First-principles data

HSE06 gives the (110) surface of BaNiF4 (Cmc21) (top layer F, then Ni, from the bulk band edges) an ionization energy of 7.72 eV.

HSE06 gives the (101) surface of BaCuSeF (P4/nmm) (ending in Se over CuF, from the bulk band edges) an ionization energy of 4.45 eV. Measurements on BaCuSeF (P4/nmm) find an ionisation energy of 5.17 eV (film, XPS/UPS).

r2SCAN predicts that the (02-21) surface of Sr3CaIrO6 (R-3c) (ending in O (out of SrCaO2) over O, Sr, Ir, Sr and O, from the bulk band edges) has an ionization energy of 3.40 eV.

r2SCAN gives the (001) surface of Ga2SiSe (I-42d) (top layer a half layer of Ga, then SiSe, from the bulk band edges) an ionization energy of 5.01 eV.